neodymium ytterbium sulfide (NdYbS3) (Cmcm), (001) slab, NdS termination above S; r2SCAN meta-GGA; work function 4.61 eV
Ba-Pt-Cd compound BaPtCd2 (Cmcm), (001) slab, Cd termination above BaPt; r2SCAN meta-GGA; work function 3.51 eV
scandium boride (ScB4) (P4/mbm), (111) slab, 2 B termination above 2 B, 2 B and B; r2SCAN meta-GGA; work function 4.88 eV
La-Co-In compound LaCoIn5 (P4/mmm), (100) slab, 3 In termination above LaCoIn2; r2SCAN meta-GGA; work function 4.27 eV
iridium aluminum germanide (IrAl4Ge) (I4_1/amd), (101) slab, Ge termination above 2 Al; r2SCAN meta-GGA; work function 4.92 eV
MgCu4In (F-43m), (111) surface, ending in In over Cu; r2SCAN meta-GGA; work function 4.46 eV
Y3Mg3RhCuZn (P-6), (0001) surface, ending in Mg3RhZn over Y3Cu; r2SCAN meta-GGA; work function 3.57 eV
Sr-In compound Sr5In3 (I4/mcm), (001) slab, In termination above 2 Sr; r2SCAN meta-GGA; work function 3.47 eV
alpha-Ga, (001) slab, Ga termination above Ga; r2SCAN meta-GGA; work function 4.28 eV [lab value: Ga (Cmce): work function 4.19 eV]
cubic SrFeO3, (100) slab, FeO2 termination above SrO; r2SCAN meta-GGA; work function 5.98 eV
Ta-Mo-Fe compound Ta4MoFe (P4/mmm), (100) slab, a half layer of Ta2Mo termination above Ta2Fe; r2SCAN meta-GGA; work function 3.49 eV
Y3Ir2PdIn2Sn (Amm2), (131) slab, 0.5 Pd (out of PdIn) termination above 2 Ir; r2SCAN meta-GGA; work function 3.84 eV
scandium nickel copper silicide (ScNiCuSi2) (I-4m2), (101) slab, Cu termination above Si; r2SCAN meta-GGA; work function 4.87 eV
Heusler UAu2In, (111) slab, In termination above Au; r2SCAN meta-GGA; work function 4.35 eV
Cu4Ge (I4/m), (110) surface, ending in Ge over Cu; r2SCAN meta-GGA; work function 4.93 eV
barium boride (BaB6) (Pm-3m), (100) slab, a half layer of Ba termination above B; r2SCAN meta-GGA; work function 2.40 eV [lab value: work function 3.4 eV ((100) face, 300 K, field-emission retarding potential)]